TASK predicts that K₂MgH₄ [I4/mmm] has a calculated smallest direct gap of 6.529 eV.
r²SCAN predicts that Cs₅AgBr₄(110) surface [I4/mmm] (10.8 Å film) has a calculated smallest direct gap of 2.161 eV.
Experiment gives bulk Ga0.5In0.5Sb (alloy, F-43m) a band gap of 0.34 eV. SCAN+rVV10 gives the (110) surface of InGaSb2 [Pmc21] (3.9 Å film) a calculated smallest direct gap of 1.531 eV.
HSE06 gives InGaF₆(112̄0) surface [R3̄] (12.9 Å film) a calculated smallest direct gap of 5.432 eV.
HSE06 predicts that calcium nitride hydride (Ca₂NH) [Fd3̄m] has a calculated smallest direct gap of 2.504 eV.
In experiments on bulk GeO2 (rutile, P42/mnm), the band gap is 4.6 eV (single crystal, spectroscopic ellipsometry). HSE06 predicts that the (001) surface plane of germanium dioxide (GeO₂) [C2/m] (6.0 Å film) has a calculated smallest direct gap of 4.887 eV.
HSE12+SOC predicts that Cs₂PdS₂(100) surface [Cmc2₁] (3.7 Å film) has a calculated smallest direct gap of 2.060 eV.
HSE06 predicts that BaIrGaO₆(112̄0) surface [P312] (5.2 Å film) has a calculated smallest direct gap of 2.082 eV.
r²SCAN+D3(BJ) predicts that CaSb₂O₄ [C2/m] has a calculated smallest direct gap of 3.361 eV.
HISS predicts that InAlSbAs(112̄0) surface [P3m1] (4.3 Å film) has a calculated smallest direct gap of 2.579 eV.
r²SCAN+D3(BJ) gives the (010) surface of SrAgBiSe3 [P21/m] (6.3 Å film) a calculated smallest direct gap of 1.169 eV.
HSE06 predicts that SnZnO₂(001) surface [P1̄] (22.2 Å film) has a calculated smallest direct gap of 2.521 eV.
BEEF-vdW gives Ga₄SiO₈ [C2/m] a calculated smallest direct gap of 2.871 eV.
HSE06 predicts that the (010) surface of YBiO4 [C2/c] (5.5 Å film) has a calculated smallest direct gap of 3.112 eV.
r²SCAN+D3(BJ) gives Ga₂Al₂NP₃(112̄0) surface [R3m] (5.5 Å film) a calculated smallest direct gap of 1.023 eV.
N12-SX predicts that a sheet of Re2S3Se [P-1] (2 layers) has a calculated smallest direct gap of 1.762 eV.
HSEsol gives a 2D sheet of germanium monoxide (GeO) [Pca2₁] (2 layers) a calculated smallest direct gap of 3.155 eV and a hole mass (harmonic mean over directions) of 3.245 m_e.
When Ag2HgI4 (I-4) is measured, the band gap is 2.45 eV (nanostructure, diffuse reflectance). PBEsol gives the (101) surface plane of silver tetraiodomercurate (Ag₂HgI₄) [I4̄2m] (5.7 Å film) a calculated smallest direct gap of 1.951 eV.
HSE06 predicts that RaSnF₆(112̄0) surface [R3̄] (7.6 Å film) has a calculated smallest direct gap of 7.649 eV.
HSE06+D3 predicts that a 2D sheet of HfZrSe₃Te [C2/m] (1 layer) has a calculated smallest direct gap of 0.650 eV.
HSE06 predicts that a (001) film of CdHfF6 (about 8 Å thick) has a calculated smallest direct gap of 7.623 eV.
PBEsol gives RaPo(001) surface [Fm3̄m] (14.6 Å film) a calculated smallest direct gap of 1.572 eV.
HSE06 predicts that a (001) film of Na2TiO3 (about 8 Å thick, with K for the outermost Na) has a calculated smallest direct gap of 4.386 eV.
Measurements on GaAl2N3 (alloy, P63mc) find a band gap of 4.87 eV (film, optical transmittance and reflectance). rev-vdW-DF2 gives GaAl₂N₃(010) surface [Cc] (9.4 Å film) a calculated smallest direct gap of 2.440 eV.